Simulation summary

* Sc3YGaN5 (Cm): PET-OMat-S (machine-learned potential) B_0 167 GPa
* anatase-type ZrO2 (I41/amd): DFT-LDA B_0 193 GPa; vs expt.: ZrO2 (P21/c): bulk modulus = 159 GPa (powder, 298 K, synchrotron X-ray diffraction under hydrostatic pressure)
* Ta (Im-3m): RPBE B_0 196 GPa; vs expt.: bulk modulus = 194 GPa (bcc, ultrasonic measurement)
* SrCaPBr (P4/mmm): GGA-PBEsol B_0 42 GPa